Compound	Space group	Theory	Remark	Result	observed
zirconium chloride ZrCl2	No. 2	r2SCAN+rVV10	-	max. atomic moment 0.17 μ_B; saturation magnetic polarisation J_s 0.00 T; lowest energy among non-FM spin configurations, referenced to FM -43 meV per magnetic atom	-
cobalt titanium nitride CoTi7N8	No. 225	r2SCAN meta-GGA	the magnetic order is undecided	max. atomic moment 2.09 μ_B; saturation magnetic polarisation J_s 0.20 T; absolute value of the spin polarization at E_F 34 %; lowest energy among non-FM spin configurations, referenced to FM 2 meV per magnetic atom	-
cobalt boride CoB2	No. 59	r2SCAN meta-GGA	-	max. atomic moment 0.85 μ_B; saturation magnetic polarisation J_s 0.45 T; absolute value of the spin polarization at E_F 29 %; lowest energy among non-FM spin configurations, referenced to FM 31 meV per magnetic atom	-
scandium niobium germanide ScNbGe	No. 129	r2SCAN meta-GGA	-	max. atomic moment 0.27 μ_B; saturation magnetic polarisation J_s 0.13 T; absolute value of the spin polarization at E_F 26 %; lowest energy among non-FM spin configurations, referenced to FM 5 meV per magnetic atom	-
intermetallic TiNiRh2	No. 123	r2SCAN meta-GGA	the magnetic order is undecided	max. atomic moment 0.28 μ_B; saturation magnetic polarisation J_s 0.00 T; absolute value of the spin polarization at E_F 0.00 %; lowest energy among non-FM spin configurations, referenced to FM -1 meV per magnetic atom	-
Fe6 Sb3 Si1	No. 176	r2SCAN meta-GGA	-	max. atomic moment 2.70 μ_B; saturation magnetic polarisation J_s 1.07 T; absolute value of the spin polarization at E_F 45 %; lowest energy among non-FM spin configurations, referenced to FM 71 meV per magnetic atom	-
Ni8 O1 Se15	No. 8	r2SCAN meta-GGA	-	max. atomic moment 1.26 μ_B	-
intermetallic Fe15Pd44Be	No. 83	r2SCAN meta-GGA	-	max. atomic moment 3.57 μ_B; saturation magnetic polarisation J_s 0.89 T; absolute value of the spin polarization at E_F 39 %; lowest energy among non-FM spin configurations, referenced to FM 21 meV per magnetic atom	-
manganese germanide MnGe	No. 194	r2SCAN meta-GGA	-	max. atomic moment 3.31 μ_B; saturation magnetic polarisation J_s 1.10 T; absolute value of the spin polarization at E_F 25 %; lowest energy among non-FM spin configurations, referenced to FM 54 meV per magnetic atom	MnGe (B20 cubic, P213): ordered moment 1.83 μB (for Mn, 10 K, neutron powder diffraction); MnGe (cubic B20 (FeSi type), P213): saturation moment per atom 1 μB (ceramic, high-field magnetisation)
tantalum molybdenum oxide TaMo2O6	No. 102	r2SCAN+U	-	max. atomic moment 1.69 μ_B; saturation magnetic polarisation J_s 0.00 T	-
löllingite (FeAs2)	-	r2SCAN+rVV10	-	max. atomic moment 0.75 μ_B; saturation magnetic polarisation J_s 0.00 T; absolute value of the spin polarization at E_F 0.00 %; lowest energy among non-FM spin configurations, referenced to FM -122.3 meV per magnetic atom	-
intermetallic FeIrAl2	No. 225	r2SCAN meta-GGA	-	max. atomic moment 1.21 μ_B; saturation magnetic polarisation J_s 0.00 T; absolute value of the spin polarization at E_F 0.00 %; lowest energy among non-FM spin configurations, referenced to FM -54.9 meV per magnetic atom	-